According to HSE06, tetragonal Pt₅Rh (space group P4/mmm) has a density of states within about 0.2 eV of the Fermi energy of 1.316 states/eV per atom.

According to HSE06, gallium substituting for zinc (GaZn) in tetragonal ZnSc₄ (space group I4/mmm) (1 out of 5) has a substitution energy of -0.68 eV.

According to PBE0+SOC, trigonal indium monoantimonide (InSb) (space group P3m1) has a computed largest gap near E_F of 0.614 eV and a computed energy gap between occupied and unoccupied states of 0.614 eV. As measured, InSb (zinc blende, F-43m) has a band gap of 0.17 eV (300 K, FTIR transmittance).

At the HSE06 level, a (11-20)-oriented trigonal GaRbSbH surface (space group P3m1) (film thickness 10.9 Å) shows an ionization potential (IP) of 4.30 eV.